DFT results

Formula & Space group & Case & lab value & Functional & Result \\
\hline
MnGa2PbO6 & P-6m2 & - & - & DFT (PBEsol) & ρ 6.814 g/cm3; nearest-neighbor distance averaged over all atoms 2.024 Å; unit cell dimension a 3.427 Å; c 11.92 Å; ⟨dNN⟩ (Pb site, 5-fold coordination) 2.128 Å \\
rock-salt RbBr & Fm-3m, cubic & - & density = 3.36 g/cm³, a = 6.89 Å (298 K) & DFT (PBE) & ρ 3.177 g/cm3; nearest-neighbor distance averaged over all atoms 3.509 Å; unit cell dimension a 7.019 Å; ⟨dNN⟩ (Rb site, 6-fold coordination) 3.509 Å \\
HfN & F-43m & - & HfN (NaCl type, Fm-3m): density = 13.8 g/cm³ (X-ray density) & DFT (PBEsol) & ρ 11.13 g/cm3; nearest-neighbor distance averaged over all atoms 2.105 Å; unit cell dimension a 4.860 Å; shortest Hf nearest-neighbor distance 2.105 Å \\
body-centered cubic Ni & - & 4.5 GPa & Ni (fcc, Fm-3m) at ambient pressure: density = 8.85 g/cm³ & DFT (PBEsol) & ρ 9.519 g/cm3; nearest-neighbor distance averaged over all atoms 2.369 Å; shortest Ni nearest-neighbor distance 2.369 Å \\
SrTiO3 & P4mm & - & SrTiO3 (perovskite, Pm-3m): density = 5.12 g/cm³ (from unit-cell volume) & DFT (PBEsol) & ρ 5.180 g/cm3; nearest-neighbor distance averaged over all atoms 2.073 Å; unit cell dimension a 3.885 Å; c 3.897 Å; ⟨dNN⟩ (Sr site, 8-fold coordination) 2.728 Å \\
ScInPBr & P4mm, tetragonal & - & - & rev-vdW-DF2 & ρ 4.055 g/cm3; nearest-neighbor distance averaged over all atoms 2.801 Å; unit cell dimension a 3.629 Å; c 8.417 Å; ⟨dNN⟩ (Br site, 4-fold coordination) 3.059 Å \\
ordered Cd0.5Mg0.5S0.5Se0.5 & P3m1, trigonal & - & - & DFT (PBE) & ρ 3.891 g/cm3; nearest-neighbor distance averaged over all atoms 2.566 Å; unit cell dimension a 4.220 Å; c 13.71 Å; ⟨dNN⟩ (Mg site, 4-fold coordination) 2.564 Å \\
Ga7PSb6 & R3m, rhombohedral & - & - & r2SCAN meta-GGA & ρ 5.374 g/cm3; nearest-neighbor distance averaged over all atoms 2.588 Å; unit cell dimension a 4.274 Å; c 73.23 Å; ⟨dNN⟩ (P site, 4-fold coordination) 2.506 Å \\
RuCo3Si8 & Cmmm, orthorhombic & - & - & DFT (PBEsol) & ρ 5.322 g/cm3; nearest-neighbor distance averaged over all atoms 2.305 Å; unit cell dimension a 7.577 Å; b lattice parameter 10.94 Å; c 3.782 Å; ⟨dNN⟩ (Ru site, 8-fold coordination) 2.416 Å \\
MoN & F-43m & - & MoN (phase not stated): density = 9180 kg/m³, or 9.18 g/cm³ & DFT (PBE) & ρ 7.274 g/cm3; nearest-neighbor distance averaged over all atoms 2.013 Å; unit cell dimension a 4.648 Å; shortest Mo nearest-neighbor distance 2.013 Å \\
Ge2P2Te5 & P-3m1 & - & - & r2SCAN+rVV10 & ρ 5.947 g/cm3; nearest-neighbor distance averaged over all atoms 2.841 Å; unit cell dimension a 4.037 Å; c 16.72 Å; ⟨dNN⟩ (P site, 6-fold coordination) 2.834 Å \\
ordered PtPdGe0.5Si1.5 & Pm, monoclinic & - & - & DFT (PBE) & ρ 10.10 g/cm3; nearest-neighbor distance averaged over all atoms 2.451 Å; unit cell dimension a 5.692 Å; b lattice parameter 3.582 Å; c 6.128 Å; cell angle beta (conventional cell) 90.07 deg \\
Sn3P4 & P63/m & - & - & DFT (PBE) & ρ 3.767 g/cm3; nearest-neighbor distance averaged over all atoms 2.545 Å; unit cell dimension a 10.88 Å; c 4.129 Å; ⟨dNN⟩ (P site, 3-fold coordination) 2.561 Å \\
MoHfN2 & P-3m1, trigonal & - & - & DFT (PBEsol) & ρ 11.75 g/cm3; nearest-neighbor distance averaged over all atoms 2.207 Å; unit cell dimension a 2.926 Å; c 5.761 Å; ⟨dNN⟩ (Hf site, 6-fold coordination) 2.248 Å \\
Co2ZnS4 & Fd-3m, cubic & uniaxial strain ε = +3% along [001] & - & DFT (PBEsol) & ρ 4.783 g/cm3; nearest-neighbor distance averaged over all atoms 2.247 Å; minimum first-shell distance around S 2.233 Å; largest S–ligand distance in the first coordination shell 2.328 Å; average Poisson strain -0.951 % \\
CdMgTe2 & P3m1 & - & - & DFT (PBEsol) & ρ 4.809 g/cm3; nearest-neighbor distance averaged over all atoms 2.796 Å; unit cell dimension a 4.576 Å; c 7.462 Å; ⟨dNN⟩ (Mg site, 4-fold coordination) 2.789 Å \\
hexagonal close-packed Lu & - & - & density = 9.841 g/cm³ (293 K, given as specific gravity), a = 3.509, c = 5.559 Å (hcp, X-ray diffraction) & DFT (PBEsol) & ρ 10.56 g/cm3; nearest-neighbor distance averaged over all atoms 3.332 Å; unit cell dimension a 3.447 Å; c 5.345 Å; ⟨dNN⟩ (Lu site, 12-fold coordination) 3.390 Å \\
AlCoIrTa & P4mm, tetragonal & - & - & DFT (PBEsol) & ρ 14.09 g/cm3; nearest-neighbor distance averaged over all atoms 2.543 Å; unit cell dimension a 2.844 Å; c 6.691 Å; ⟨dNN⟩ (Ta site, 14-fold coordination) 2.841 Å \\
PbTiCa2O6 & Fm-3m, cubic & - & - & DFT (PBEsol) & ρ 5.525 g/cm3; nearest-neighbor distance averaged over all atoms 2.122 Å; unit cell dimension a 8.033 Å; ⟨dNN⟩ (Ca site, 12-fold coordination) 2.841 Å \\
C & Ia-3, cubic & - & C (phase not stated): density = 3.52 g/cm³ (single crystal, 298 K, listed as crystal) & r2SCAN meta-GGA & ρ 3.567 g/cm3; nearest-neighbor distance averaged over all atoms 1.450 Å; unit cell dimension a 4.473 Å; ⟨dNN⟩ (C site, 4-fold coordination) 1.585 Å \\
SrRb4Se2F2 & P4/mmm, tetragonal & - & - & PBE+D3(BJ) & ρ 2.804 g/cm3; nearest-neighbor distance averaged over all atoms 2.886 Å; unit cell dimension a 4.879 Å; c 15.56 Å; ⟨dNN⟩ (Rb site, 2-fold coordination) 2.630 Å \\
CO2 & C2, monoclinic & - & CO2 (solid, Pa-3): density = 1.53 g/cm³ & DFT (PBEsol) & ρ 2.643 g/cm3; nearest-neighbor distance averaged over all atoms 1.387 Å; unit cell dimension a 6.061 Å; b lattice parameter 9.992 Å; c 4.008 Å; cell angle beta (conventional cell) 114.3 deg \\
Sc2ZnGeO6 & P-6m2 & - & - & DFT (PBEsol) & ρ 4.781 g/cm3; nearest-neighbor distance averaged over all atoms 1.928 Å; unit cell dimension a 3.358 Å \\
TiSi2O6 & C222, orthorhombic & - & - & DFT (PBEsol) & ρ 2.349 g/cm3; nearest-neighbor distance averaged over all atoms 1.642 Å; unit cell dimension a 5.153 Å; b lattice parameter 9.427 Å; c 5.821 Å; ⟨dNN⟩ (Ti site, 4-fold coordination) 1.800 Å \\